Computed values

Q: What does r²SCAN give for Sb2SO6 (Ccce) (fixed Sb2SeO6 cell)?
A: The directional harmonic mean hole mass ⟨1/mh*⟩⁻¹ is 1.385 mₑ and the median of the energy distribution of optical transitions is 6.185 eV.

Task: estimate the PBEsol result for Fe4Pd4Pt5 (I4/m).
Answer: calculated density 14.82 g cm⁻³, nearest-neighbor distance averaged over all atoms 2.614 Å, cell parameter a 9.710 Å, lattice parameter c 3.861 Å and average distance from the Pt site to its 12 nearest neighbors 2.707 Å

Task: estimate the LDA result for PbSiC2 (Pmm2) (at 2 GPa) (remark: doubtful).
Answer: average vF 6.935 10⁵ m/s

Task: estimate the LDA result for MnCoGe (I4mm).
Answer: net spin moment 0.78 μB/atom
As measured, MnCoGe (Pnma) has a saturation moment per atom of 1.29 μB (polycrystal, 2 K, magnetometry to 7 T).

Q: What does HSE06 give for Pt7In (Fm-3m)?
A: The calculated Eg is 0.00 eV.

Task: estimate the r²SCAN result for Mo4Ni (Fmmm).
Answer: enthalpy of formation 0.05 eV atom⁻¹

Task: estimate the rev-vdW-DF2 result for Zr3S3Se2Te (Cm) (biaxially strained by -4.5% in the (001) plane).
Answer: density of states within about 0.2 eV of the Fermi energy 0.182 states/eV per atom, energy relative to the unstrained structure 38.44 meV atom⁻¹ and average in-plane stress (tensile positive) -5.920 GPa

Q: What does HSE06 give for stannite copper cadmium germanium selenide (I-42m)?
A: The calculated direct band gap is 0.873 eV and the median of the energy distribution of optical transitions is 4.524 eV.
Experimentally, Cu2CdGeSe4 (I-42m) has a band gap of 1.2 eV (tetragonal stannite, single crystal, 300 K, optical absorption).

Task: estimate the PBEsol result for Sr3Mg2Ag2Sb4 (P-3m1).
Answer: K0 45 GPa

Task: estimate the LDA result for CsKZnPb (Ama2) (remark: doubtful: it includes the strain energy of another functional's geometry).
Answer: enthalpy of formation -0.13 eV atom⁻¹

Task: estimate the r²SCAN result for Sc5Ga2C3 (R-3m).
Answer: density of states within about 0.2 eV of the Fermi energy 0.861 states/eV per atom

Task: estimate the r²SCAN result for Ru3Co2 (I4/mmm) (-2.4% uniaxial strain along [001]) (remark: doubtful: it relaxed to a cell whose proportions differ from the given one's by over 8%).
Answer: density of states within about 0.2 eV of the Fermi energy 0.923 states/eV per atom, spin polarization P close to the Fermi level -18.73 %, maximum local spin moment 2.073 μ_B, mL (most magnetic element) 0.070 μ_B, energy relative to the unstrained structure 3.915 meV atom⁻¹ and tension-positive uniaxial stress -4.227 GPa